Calculated properties

orthorhombic VReCl6 (space group Pnnm, No. 58)
functional: PBE+U
maximum atomic magnetic moment μ_max: 2.26 μB
saturation magnetization: 0.00 T
energy of the lowest non-ferromagnetic order relative to the ferromagnetic state: -139 meV per magnetic atom

tetragonal EuAu2Al2 (space group I4/mmm, No. 139)
functional: PBE
maximum atomic magnetic moment μ_max: 6.75 μB
saturation magnetization: 0.00 T
magnitude of the spin polarization at the Fermi level: 0.0 %
energy of the lowest non-ferromagnetic order relative to the ferromagnetic state: -5 meV per magnetic atom

rhombohedral LiFe2Pd4Cu (space group R-3m, No. 166)
functional: r2SCAN
maximum atomic magnetic moment μ_max: 3.43 μB
saturation magnetization: 0.84 T
magnitude of the spin polarization at the Fermi level: 71 %
energy of the lowest non-ferromagnetic order relative to the ferromagnetic state: 33 meV per magnetic atom

rhombohedral Ni3V2S6 (space group R-3, No. 148)
functional: r2SCAN
maximum atomic magnetic moment μ_max: 1.53 μB
saturation magnetization: 0.14 T

Ni3Al (space group I4/mmm)
functional: r2SCAN
maximum atomic magnetic moment μ_max: 0.40 μB
saturation magnetization: 0.21 T
magnitude of the spin polarization at the Fermi level: 71 %
energy of the lowest non-ferromagnetic order relative to the ferromagnetic state: 5 meV per magnetic atom
measured: Ni3Al (Pm-3m): saturation moment per atom 0.0563 μB (magnetization measurement); Ni3Al (cubic Cu3Au type (L1_2), Pm-3m): ordered moment 0.075 μB (for Ni, magnetisation)

cubic CsLaCl3 (space group Pm-3m, No. 221)
functional: r2SCAN
maximum atomic magnetic moment μ_max: 0.11 μB
saturation magnetization: 0.02 T
magnitude of the spin polarization at the Fermi level: 7 %
energy of the lowest non-ferromagnetic order relative to the ferromagnetic state: 2 meV per magnetic atom

orthorhombic GdOF (space group Pnma, No. 62)
functional: HSE06
maximum atomic magnetic moment μ_max: 6.87 μB
saturation magnetization: 0.00 T
energy of the lowest non-ferromagnetic order relative to the ferromagnetic state: -1 meV per magnetic atom

NaLiCo3S4 (space group P3m1)
functional: r2SCAN+rVV10
maximum atomic magnetic moment μ_max: 2.28 μB
saturation magnetization: 0.00 T
energy of the lowest non-ferromagnetic order relative to the ferromagnetic state: -131 meV per magnetic atom